- ScSb in P63/mmc, started as wurtzite: vdW-DF2 average volume per atom 33.6 Å3/atom [experiment: ScSb (Fm-3m): volume 24.87 Å³/atom (diffraction)]
- dialuminum triselenide in Pna21, orthorhombic: hybrid DFT (HSE06) computed minimum direct energy gap 1.875 eV [experiment: Al2Se3 (defect wurtzite, P63mc): band gap 3.1 eV (300 K)]
- Fe1 Mn2 Si1 in P4/mmm, tetragonal: DFT (r2SCAN) (remark: doubtful: it relaxed to a cell whose proportions differ from the given one's by over 8%) formation enthalpy -0.22 eV atom⁻¹
- In2BSbAs2 in Imm2, +1% uniaxial strain along [100], other dimensions held: DFT (r2SCAN) ⟨d_NN⟩ 2.470 Å, minimum first-shell distance around As 2.319 Å, maximum distance from As to its first-shell neighbors 2.613 Å